Computed values

1. La7In (Fm-3m, No. 225), uniaxially strained by +4.5% along [110]: HSE average volume per atom 35.8 Å^3/atom
2. Pt2Pd3Li (P4/mmm, No. 123): r2SCAN+SOC average volume per atom 14.4 Å^3/atom
3. potassium bisulfide (P21/m, No. 11), (001) plane strained biaxially by +1.2%: BEEF-vdW average volume per atom 25.3 Å^3/atom
4. LaCoCu2 (R3m, No. 160): r²SCAN average volume per atom 18.0 Å^3/atom
5. Ni5Al3 (Cmmm, No. 65), (010) plane strained biaxially by +2%: EAM (force field) average volume per atom 11.4 Å^3/atom
6. scheelite-type YVO4 (I41/a): LDA+U average volume per atom 11.4 Å^3/atom [measured: YVO4 (I41/amd): volume 13.28 Å³/atom (diffraction)]
7. ScIn3N4 (P-43m, No. 215): AM05 average volume per atom 15.4 Å^3/atom
8. Na2SnGeTe4 (Fmm2): GGA-PBEsol average volume per atom 36.3 Å^3/atom
9. TiMoAlN (P-6m2): MS-B86bl average volume per atom 13.2 Å^3/atom
10. InGa5P3Sb3 (P3m1, No. 156), at a pressure of 1 GPa: r2SCAN+D3(BJ) average volume per atom 24.6 Å^3/atom
11. BaYbB2O6 (R-3, No. 148): r²SCAN average volume per atom 13.9 Å^3/atom
12. FrCsTiCl6 (F-43m, No. 216): PET-MAD-S 1.6 (machine-learned potential) average volume per atom 30.2 Å^3/atom